Computed values

Na7Li [Fm-3m], neutral Li vacancy by r2SCAN with the RPA's correction → RPA-corrected E_f(VX) for the most electronegative element X 0.41 eV
TlSnSbO6 [P312, no. 149] by evGW0 → calculated bandgap 2.12 eV
Ni6GaGe2Sb [P2_1/c, no. 14] by DFT (r2SCAN) → calculated density 8.69 g/cm3, formation energy with respect to competing phases 23 meV/atom, atomization energy per atom 4.37 eV/atom, density of states at the Fermi level 0.59 per eV per atom
garnet-type Sr3Cr2Ge3O12 by hybrid DFT (HSE06) → calculated minimum vertical gap between the valence and conduction bands 4.88 eV
Ta2TcB2 [Pnnm, no. 58] by DFT (r2SCAN) → enthalpy of formation -0.76 eV/atom
magnesium antimonate (MgSb2O6) [P321, no. 150] by hybrid DFT (HSE06) → calculated minimum vertical gap between the valence and conduction bands 4.12 eV [lab value: MgSb2O6 (P42/mnm): optical gap = 4.3 eV (powder, optical)]
Cs3Ga2Mo3Te7 [C2/m, no. 12] by r2SCAN+rVV10 → average volume per atom 34.7 Å3/atom
Mo10As7 [P1], no spin by DFT (r2SCAN) → calculated bandgap 0.00 eV
TlCd2O2(BO3) [Pbam, no. 55] by DD-r2SCANH with spin-orbit coupling → excess of the smallest direct bandgap over the fundamental bandgap at the DD-r2SCANH level 0.00 eV
CaGa2As2 [R-3m, no. 166] by hybrid DFT (HSE06) → calculated minimum vertical gap between the valence and conduction bands 0.51 eV, calculated band-gap energy (incl. SOC) 0.40 eV
GdCd7Zn8AsTe7Se8 [Cm, no. 8], (31-1) surface plane by r2SCAN+rVV10 → surface energy γ 0.48 J m-2
SmMnO3 [Pnma] by r2SCAN+U → bulk modulus 164 GPa [lab value: bulk modulus = 149 GPa (orthorhombic perovskite, 300 K, synchrotron powder XRD in diamond anvil cell)]
Be2Al5Si2As9 [C2, no. 5] by hybrid DFT (HSE06) → calculated bandgap 1.06 eV
Co12Zn3InN3 [R-3m, no. 166], interstitial hydrogen atom (H(i)) by DFT (r2SCAN) → binding energy of an extra hydrogen atom to the host lattice 0.36 eV, lattice volume expansion due to a single hydrogen interstitial 0.6 Å³, total magnetic moment of the cell with one extra H atom relative to the pristine cell -3.3 Bohr magnetons, loss of net moment upon insertion of a single hydrogen atom 3.30 Bohr magnetons
Mg6Ni16As7 [Fm-3m] by DFT (r2SCAN) → shear modulus 62 GPa, elastic modulus 163 GPa
Ba3InAs3 [Pnma, no. 62], (100) surface plane by DFT (r2SCAN) → surface energy γ 0.33 J m-2
barium platinate (BaPtO3) [C2/m, no. 12] by DFT (r2SCAN) → net spin moment 0.00 μB per atom
PbGe2O5 [P2_1/c, no. 14] by hybrid DFT (HSE06) → average volume per atom 17.9 Å3/atom
GdH9C6O9 [P2_1, no. 4] by hybrid DFT (HSE06) → calculated bandgap 6.41 eV
Er6NiAl5O18 [P-1, no. 2] by DFT (r2SCAN) → shear modulus 116 GPa, elastic modulus 295 GPa
KSbS2 [R-3] by hybrid DFT (HSE06) → calculated minimum vertical gap between the valence and conduction bands 3.19 eV, calculated density 2.96 g/cm3 [lab value: KSbS2 (C2/c): band gap = 1.67 eV (polycrystal, 300 K, database entry flagged as not calculated), density = 3.19 g/cm³ (direct density measurement)]
CuVMo3S8 [Pnnm, no. 58] by DFT (r2SCAN) → calculated density 4.70 g/cm3, formation energy with respect to competing phases 45 meV/atom, atomization energy per atom 4.69 eV/atom
cadmium pyroborate (Cd2B2O5) [P-1, no. 2] by hybrid DFT (HSE06) → calculated minimum vertical gap between the valence and conduction bands 4.38 eV, calculated band-gap energy (incl. SOC) 4.35 eV
monoclinic yttria by DFT (r2SCAN) → high-frequency dielectric constant ε∞ (r2SCAN) 4.03 [lab value: Y2O3 (Ia-3): electronic permittivity = 3.7 (from n squared)]
gallium telluride (GaTe) [P-3m1, no. 164] by DFT (r2SCAN) → average volume per atom 32.0 Å3/atom [lab value: GaTe (C2/m): volume = 29.94 Å³/atom (diffraction)]
La2AcNi6B6C3 [Immm, no. 71], (310) surface plane, without spin polarization by DFT (r2SCAN) → surface energy γ 1.45 J m-2
Ba3Ca2As3 [P6_3/mcm, no. 193], (0001) surface plane by RPBE → RPBE ΔE_ads(*N) 0.33 eV
LaNi2As2 [P4/nmm, no. 129], (101) surface plane, without spin polarization by DFT (r2SCAN) → work function Φ 2.93 eV
BeZnAsI [P2_1/m, no. 11] by r2SCAN+rVV10 → shear modulus 19 GPa, elastic modulus 47 GPa
PbLu5Y6O18 [Pm, no. 6] by DFT (r2SCAN) → calculated minimum vertical gap between the valence and conduction bands 1.08 eV
Y2NF [R-3m, no. 166] by DFT (r2SCAN) → enthalpy of formation -2.31 eV/atom
LaTaO4 [Pna21] by DFT (r2SCAN) → static relative permittivity 49.7 [lab value: LaTaO4 (monoclinic P21/c): static permittivity = 21.2 (ceramic, 300 K, infrared reflectivity fit)]